Calculated properties

Hf<sub>3</sub>S<sub>4</sub>Se<sub>2</sub> in P31m, #157, two-dimensional crystal, 4-layer by HSE06+D3 -> calculated band gap 1.6 eV
La<sub>2</sub>C<sub>2</sub>O, (010) slab, about 9 Å thick, orientation given in the ordered crystal's axes, with silicon in place of the outermost carbon by GGA-PBEsol -> calculated band gap 0.0 eV
Al<sub>2</sub>SbBi in I-42d, #122, (110) facet, slab thickness = 13.3 Å by HSE06 -> calculated band gap 1.0 eV
Ag<sub>3</sub>Zn<sub>2</sub>F<sub>8</sub> in C2/m, #12, (110) facet, slab thickness = 11.1 Å by HSE06 -> calculated band gap 0.2 eV
In<sub>2</sub>Ga<sub>3</sub>P<sub>2</sub>Sb<sub>3</sub> in Cm, #8 by HSE06 -> calculated band gap 0.6 eV
Pb<sub>2</sub>FeNbO<sub>6</sub> in Fm-3m, #225 by HSE06 -> calculated band gap 2.5 eV; vs observed: PbFe0.5Nb0.5O3 (perovskite, Cm): band gap 2.55 eV (powder, UV-Vis spectroscopy)
GaO in Imm2, (110) surface, 11.5 Å film by HSE06 -> calculated band gap 0.0 eV
Ni<sub>2</sub>AuCuSn<sub>4</sub> in P-3m1, #164, (10-10) facet, slab thickness = 3.5 Å by AM05 -> calculated band gap 0.0 eV
VFePtPd in I-4m2, #119 by r2SCAN+rVV10 (remark: doubtful) -> calculated band gap 0.0 eV
GaCl<sub>3</sub>, two-dimensional crystal by GW (G0W0@PBEsol) -> calculated band gap 7.2 eV
RbTlTaSBr<sub>5</sub> in Imm2, #44 by DD-r2SCANH -> calculated band gap 3.4 eV
Y<sub>2</sub>SSe<sub>2</sub> in Immm, #71, (010) facet, slab thickness = 5.6 Å by HSE06 -> calculated band gap 2.6 eV
Cu<sub>2</sub>Al<sub>3</sub> in Fmmm, #69 by HISS -> calculated band gap 0.0 eV
Ag<sub>5</sub>SF<sub>4</sub> in I4/m, #87, (110) facet, slab thickness = 11.0 Å by HSE06 -> calculated band gap 0.0 eV
IrPTe in P2<sub>1</sub>3, #198, (001) facet, slab thickness = 15.1 Å by HSE06 -> calculated band gap 0.9 eV
IrIn<sub>2</sub>O<sub>6</sub> in Pnnm, #58, (001) facet, slab thickness = 17.4 Å by HSE06 -> calculated band gap 0.0 eV
B<sub>5</sub>As<sub>3</sub>Sb<sub>2</sub> in C2, #5, (100) facet, slab thickness = 7.8 Å by HISS -> calculated band gap 0.8 eV
ScTi<sub>2</sub>Ni<sub>3</sub> in P4/mmm, #123 by optB88-vdW -> calculated band gap 0.0 eV
Mg<sub>2</sub>Pt<sub>3</sub>Al in Cmmm, #65, (010) facet, slab thickness = 18.5 Å by HSE06 -> calculated band gap 0.0 eV
Ag4Al in I4/m, (110) surface, 13.5 Å film by WC -> calculated band gap 0.0 eV
EuCl<sub>2</sub> in Pnma, #62, (010) facet, slab thickness = 4.4 Å by HSE03 -> calculated band gap 3.3 eV
Al<sub>3</sub>Ga<sub>2</sub>NP<sub>4</sub> in Imm2, #44 by PBEsol+D3(BJ) -> calculated band gap 0.7 eV
IrRh<sub>2</sub>Al<sub>4</sub> in Cmmm, #65 by HSE06 -> calculated band gap 0.0 eV
La<sub>5</sub>NO<sub>2</sub>Se<sub>4</sub> in C2/m, #12 by HSE06 -> calculated band gap 2.3 eV
TlGaSe<sub>2</sub> in I4/mcm, #140, (100) facet, slab thickness = 15.9 Å by WC -> calculated band gap 0.6 eV; vs observed: bulk TlGaSe2 (monoclinic, C2/c): band gap 1.95 eV (indirect)
KBaSb in P6<sub>3</sub>/mmc, #194 by LDA -> calculated band gap 0.3 eV
HfTaC<sub>2</sub> in P4/nmm, #129, (110) facet, slab thickness = 9.0 Å by GGA-PBEsol -> calculated band gap 0.0 eV
YScAlInN<sub>4</sub> in P2/m, #10 by WC -> calculated band gap 1.4 eV
NbCr<sub>6</sub>Sn<sub>5</sub>Ge in P-6m2, #187 by SCAN -> calculated band gap 0.0 eV
Mg<sub>5</sub>LaY<sub>2</sub> in I4/mmm, #139, (100) facet, slab thickness = 10.6 Å by HSE06 -> calculated band gap 0.0 eV
Ca<sub>2</sub>MgS<sub>3</sub> in Immm, #71 by HISS -> calculated band gap 4.2 eV
Ta<sub>2</sub>Ni<sub>2</sub>GeSi in Pmc2<sub>1</sub>, #26 by HSE06 -> calculated band gap 0.0 eV